Computed values

LDA predicts that Ni2SiO4 (nickel(II) orthosilicate) (Fd-3m) (↑↓↑↓ spin stacking of (001) planes) has a computed band gap Eg of 0.4 eV.
GGA-PBE predicts that AlGaAsP (Pmm2) (+2.4% biaxial strain in the (010) plane) has an effective mass of electrons of 0.09 m₀.
LDA predicts that Ca2BiTaO6 (I4/m) (at 5 GPa) has a computed band gap Eg of 2.4 eV.
r2SCAN+rVV10 predicts that C5Si4Ta (P3m1) (-1.5% equibiaxial strain in (0001)) has a N(E) within ~0.2 eV of EF of 0.273 states/eV per atom.
Measurements on AlN (P63mc) find a Debye temperature of 950 K. MACE-MPA-0 (machine-learned potential) gives layered hexagonal AlN (P63/mmc) (started as P63/mmc) an elastic Debye temperature θD of 927.8 K.
PET-OMat-S (machine-learned potential) predicts that CsLiN2Sn (P-4m2) (+0.5% equibiaxial strain in (001)) has a volume per atom of 20 Å^3/atom.
PW91 predicts that As2MgRu (R3m) (at the lattice parameters of MgRuP2) has a N(E) within ~0.2 eV of EF of 0.762 states/eV per atom and a Fermi-surface average of vF of 3.866 10⁵ m/s.
GGA-PBEsol predicts that antifluorite disodium oxide (+2.4% equibiaxial strain in (110)) has an E_strained − E_unstrained of 4.472 meV per atom and an average of the two in-plane principal stresses (tension taken as positive) of 2.163 GPa.
PET-OMat-S (machine-learned potential) gives HfNi2Si4Zr (Pm) (-0.75% equibiaxial strain in (001)) a volume per atom of 14 Å^3/atom.
In the lab, unstrained In2Te5 (C2/c) shows a volume of 35.19 Å³/atom (diffraction). CHGNet 0.3.0 (machine-learned potential) predicts that In2Te5 (diindium pentatelluride) (I4/m) (+0.75% axial strain in the [001] direction) has a volume per atom of 37 Å^3/atom.
GGA-PBEsol predicts that BaCaO6Ti2 (Fm-3m) has a Hill-averaged shear modulus GH of 115.1 GPa, an isotropic Young's modulus in the Voigt–Reuss–Hill (VRH) scheme of 285.6 GPa, an elastic tensor component C11 of 336.3 GPa, an elastic tensor component C12 of 107.7 GPa and an elastic tensor component C44 of 115.6 GPa.
SevenNet-0 (machine-learned potential) gives Li2IrO3 (lithium iridate) (C2/m) (ε = +3% along [001], all other strain components zero) an E_strained − E_unstrained of 2.030 meV per atom and a uniaxial stress (tension positive) of 1.610 GPa.
LDA (VWN) predicts that LiInO2 (lithium indate) (R-3m) (remark: doubtful) has a harmonic mean of the directional hole effective masses of 1.156 m₀.
HSE06@PBE gives SSeZn2 (P6_3mc) (+3% equibiaxial strain in (0001)) a computed band gap Eg of 2.3 eV.
rev-vdW-DF2 predicts that GeO4Sn3 (Cm) has a volume per atom of 17 Å^3/atom.
revPBE+D3(BJ) predicts that ZnSnN2 (zinc tin nitride) (P3m1) has a volume per atom of 14 Å^3/atom.